Calculations on LaSc5N6 in P-3m1 with r²SCAN yield a density of electronic states g(E) within roughly 0.4 eV on either side of the Fermi level of 0.047 states/eV per atom.
With TPSS, we obtain for Bi$_{2}$O$_{2}$Te in I4/mmm, no. 139 ((001) plane strained biaxially by +0.8%) a density of electronic states g(E) within roughly 0.2 eV on either side of the Fermi level of 0.056 states/eV per atom, a strain energy E$_{s}$ of 1.284 meV per atom and a half-trace of the in-plane stress tensor (compression negative) of 1.317 GPa.
Calculations on Pb$_{3}$MgSe$_{4}$ in R-3m, no. 166 with r²SCAN yield an electron effective mass of 0.25 m_e.
Calculations on MgTi$_{3}$N in Pm-3m, no. 221 with SevenNet-0 (machine-learned potential) yield a ΔH$_{f}$ of -0.7 eV per atom.
With LDA, we obtain for Si$_{4}$GeSn$_{3}$ in Pmm2, no. 25 (at a pressure of 0.5 GPa) a mean atomic volume of 25 Å³ per atom.
Calculations on BaLaZr$_{2}$O$_{5}$ in P4/mmm, no. 123 with r²SCAN yield a ρ(300 K) of 106 uOhm cm.
With DD-RSH-CAM, we obtain for wurtzite ZnSe in P63mc a calculated minimum direct energy gap of 2.896 eV. When it is measured, the band gap is 2.8 eV (wurtzite).
With evGW0@PBEsol, we obtain for CuBC$_{4}$N$_{4}$ in P-43m, no. 215 (-4.5% strain along the [001] axis, no transverse cell relaxation) a calculated E$_{gap}$ of 5.7 eV.
With CHGNet 0.3.0 (machine-learned potential), we obtain for CdZn$_{3}$Se$_{4}$ in P-4m2, no. 115 ((110) plane strained biaxially by -1.5%) (remark: without LO-TO splitting) a highest optical phonon frequency at Γ of 180 cm^-1.
Calculations on GaN in P42/mnm with r²SCAN (remark: without LO-TO splitting) yield a highest optical phonon frequency at Γ of 750 cm^-1. When GaN (F-43m) is measured, the highest zone-centre phonon is 552 cm⁻¹.
With HSE, we obtain for Cu2Ga2S3Se in Cm a calculated E$_{gap}$ of 1.2 eV. Measurements on CuGaS1.5Se0.5 (alloy, I-42d) find an optical gap of 2.14 eV (temperature not clearly stated, probably 77 K, absorption).
With mBEEF, we obtain for TaFeAuAl in F-43m, no. 216 (remark: not the ground state) a mean atomic volume of 15 Å³ per atom.
Calculations on TaVC in P31m, no. 157 with GGA-PBEsol yield a lowest optical phonon frequency at Γ (imaginary shown as negative) of 128.6 cm^-1, a ρ$_{ph}$(300 K) in the ab plane of 36.64 uOhm cm, a phonon-limited electrical resistivity ρ$_{c}$ at 300 K of 27.93 uOhm cm, an electron-phonon coupling parameter of 0.255 and an electronic mean free path ℓ at 300 K of 6.056 nm.
With r2SCAN+D3(BJ), we obtain for As$_{4}$S$_{3}$O in P1, no. 1 ((001) plane strained biaxially by +1.5%) a strain energy E$_{s}$ of 2.517 meV per atom and a half-trace of the in-plane stress tensor (compression negative) of 1.195 GPa.
With PET-MAD-S 1.6 (machine-learned potential), we obtain for Cd$_{4}$Zn$_{3}$S$_{5}$Te$_{2}$ in R3m, no. 160 a lowest optical phonon frequency at Γ (imaginary shown as negative) of 19.79 cm^-1.
With r²SCAN, we obtain for Co$_{5}$PtNi$_{2}$ in I4/mmm, no. 139 a mean atomic volume of 11 Å³ per atom.
With r²SCAN, we obtain for LiScSn$_{2}$O$_{6}$ in R3, no. 146 (uniaxial strain ∥ [0001]: +2.4%) (remark: without LO-TO splitting) a highest optical phonon frequency at Γ of 691 cm^-1.
With HSE, we obtain for ZrAuCu4 in F-43m (+0.8% biaxial strain in the (111) plane) a mean atomic volume of 14 Å³ per atom.
With r²SCAN, we obtain for BaSrZnAl in R3m a ρ(300 K) of 99 uOhm cm.
Calculations on TaNbN$_{2}$ in Pmm2, no. 25 with r2SCAN+SOC yield a density of electronic states g(E) within roughly 0.2 eV on either side of the Fermi level of 0.036 states/eV per atom.
Calculations on alpha-SnS in Pnma (at 4.5 GPa) with r2SCAN-L yield a mean atomic volume of 23 Å³ per atom. Experimentally, SnS (Pnma) at ambient pressure has a volume of 24.31 Å³/atom (diffraction).
Calculations on ZrAuGe$_{2}$ in P4/nmm, no. 129 (at the lattice parameters of ZrCuGe$_{2}$) with HSE12s (remark: doubtful: the k-mesh, or the interpolation on it, may be too coarse) yield a density of electronic states g(E) within roughly 0.2 eV on either side of the Fermi level of 0.386 states/eV per atom.
Calculations on Ni$_{3}$InSn$_{2}$ in P6/mmm, no. 191 ((0001) plane strained biaxially by -1.5%) with SG4 yield a lowest optical phonon frequency at Γ (imaginary shown as negative) of 79.77 cm^-1.
With GGA-PBEsol, we obtain for Fe$_{5}$Ga in Cmmm, no. 65 ((001) plane strained biaxially by +0.8%) a lowest optical phonon frequency at Γ (imaginary shown as negative) of 91.19 cm^-1.
With GGA-PBEsol, we obtain for MgZnHgO$_{3}$ in P2/m, no. 10 (uniaxial strain ∥ [001]: -2%) a calculated minimum direct energy gap of 0.950 eV.
Calculations on Ag$_{2}$CdSiS$_{2}$Se$_{2}$ in Fmm2, no. 42 with LDA (remark: without LO-TO splitting) yield a highest optical phonon frequency at Γ of 474 cm^-1.
Calculations on BaPbHfZrO6 in Cm with GGA-PBEsol yield an electron effective mass of 0.43 m_e.
Calculations on Li$_{2}$CuAs in F-43m, no. 216 with GGA-PBEsol (remark: doubtful: two programs disagree under PBEsol) yield a calculated E$_{gap}$ of 0.5 eV.
Calculations on Mg$_{2}$AsP$_{7}$ in P1, no. 1 with AM05 yield a mean atomic volume of 20 Å³ per atom.
Calculations on AgZn$_{2}$GaS$_{4}$ in I-42m, no. 121 with HSE yield a ΔH$_{f}$ of -0.8 eV per atom.
Calculations on CuMgPtSb in F-43m, no. 216 with HSE yield a density of electronic states g(E) within roughly 0.2 eV on either side of the Fermi level of 0.159 states/eV per atom and a mean carrier speed at the Fermi energy of 7.990 10⁵ m/s.
Calculations on Na$_{4}$RaP$_{2}$ in R-3m, no. 166 with GGA-PBEsol (remark: doubtful) yield a static k value of 23.